When half-Heusler BiRhTi is calculated with PBEsol, the mean atomic volume is 19.8 A^3/atom.
We ran HSE06 on GeLa2MoO8 (I-4) (+0.8% equibiaxial strain in (001)) and found that its theoretical smallest direct gap is 4.060 eV.
When Mg2CdTeO6 (R3) is calculated with PBEsol, the formation enthalpy is -1.83 eV atom⁻¹.
We ran PET-OMAD-S (machine-learned potential) on C2N2Nb3Zr (Pmmm) and found that its Voigt–Reuss–Hill shear modulus is 142.1 GPa, its Young's modulus (Voigt–Reuss–Hill average) is 360.8 GPa, its Poisson's ratio (Voigt–Reuss–Hill average) is 0.269, its polycrystalline longitudinal sound velocity is 7.553 km/s, its transverse acoustic velocity vT in polycrystalline form is 4.244 km/s and its elastic Debye temperature θD is 630.3 K.
We ran PET-OMAD-S (machine-learned potential) on CuInSSe (Cc) and found that its bulk modulus B0 is 65 GPa.
We ran LDA on O4PtSi (I41md) and found that its formation enthalpy is -1.93 eV atom⁻¹.
We ran PBEsol on Al5GaN5P (P3m1) (+2% equibiaxial strain in (0001)) and found that its ε⊥ (normal to the (0001) plane) is -1.495 %.
Experimentally, SrAl2O4 (P21) has a band gap of 6.5 eV. When SrAl2O4 (Ama2) is calculated with DD-r2SCANH, the theoretical smallest direct gap is 7.563 eV.
When CNTaW (Pmn21) is calculated with mBEEF, the N(E) within ~0.2 eV of EF is 0.264 states/eV per atom.
We ran r2SCAN on InIr3 (Pm-3m) and found that its ρ_calc is 18.59 g/cc, its ⟨dNN⟩ is 2.795 Å, its a is 3.953 Å and its mean distance between the iridium site and the 12 closest atoms is 2.795 Å.
When enargite-type Cu3PS4 (-1.6% equibiaxial strain in (001)) is calculated with PET-MAD-S 1.6 (machine-learned potential), the energy difference ΔE with respect to the unstrained lattice is 4.881 meV atom⁻¹ and the mean in-plane stress σ∥ (positive = tensile) is -2.838 GPa.
We ran PBEsol on CaGeMg (P4/nmm) and found that its formation enthalpy is -0.57 eV atom⁻¹.
When CuGeBi (F-43m) is calculated with r2SCAN, the N(E) within ~0.2 eV of EF is 0.300 states/eV per atom, the average Fermi velocity is 6.737 10⁵ m/s, the stiffness matrix element C11 is 114.2 GPa, the stiffness matrix element C12 is 55.42 GPa and the stiffness matrix element C44 is -6.68 GPa.
When CLaSi2W2 (P4/mmm) is calculated with PBEsol (remark: without LO-TO splitting), the ω_max(Γ) is 621 cm-1.
When CLu2N2O2 (P63/mmc) is calculated with r2SCAN, the mean atomic volume is 13.1 A^3/atom.
When CoHgMg2Zn2 (C2/m) (constrained to the Mg2CoZn2Cu lattice) is calculated with HSE06 (remark: without LO-TO splitting), the ω_max(Γ) is 350 cm-1.
When CsSbTe2 (R3m) is calculated with r2SCAN, the ρ_calc is 5.301 g/cc, the ⟨dNN⟩ is 3.292 Å, the a is 4.532 Å, the c is 26.93 Å and the mean distance between the cesium site and the 6 closest atoms is 3.830 Å.
When W2Al (I4/mmm) (on the lattice of V2Al) is calculated with HSEsol+SOC, the N(E) within ~0.2 eV of EF is 0.615 states/eV per atom and the average Fermi velocity is 4.272 10⁵ m/s.
We ran r2SCAN on Cd8S3SeTe4 (P3m1) and found that its formation enthalpy is -0.64 eV atom⁻¹.
We ran PBEsol on Mg4RhPd (P4/mmm) and found that its bulk modulus B0 is 67 GPa.
When BePb3S2Te2 (R3m) is calculated with PET-OMat-S (machine-learned potential) (remark: without LO-TO splitting), the ω_max(Γ) is 485 cm-1.
When Hg4ZnSe2Te3 (R3m) (-2% biaxial strain in the (11-20) plane) is calculated with r2SCAN, the energy difference ΔE with respect to the unstrained lattice is 5.394 meV atom⁻¹ and the mean in-plane stress σ∥ (positive = tensile) is -1.387 GPa.
We ran PBEsol on LaMg2O6Ta (P21/c) and found that its mean atomic volume is 12.3 A^3/atom.
When CsFH (C2/m) is calculated with r2SCAN, the a is 5.888 Å, the lattice parameter b is 5.888 Å, the c is 8.612 Å, the ρ_calc is 3.594 g/cc, the ⟨dNN⟩ is 2.007 Å and the angle β between the conventional lattice vectors a and c is 108.8 °.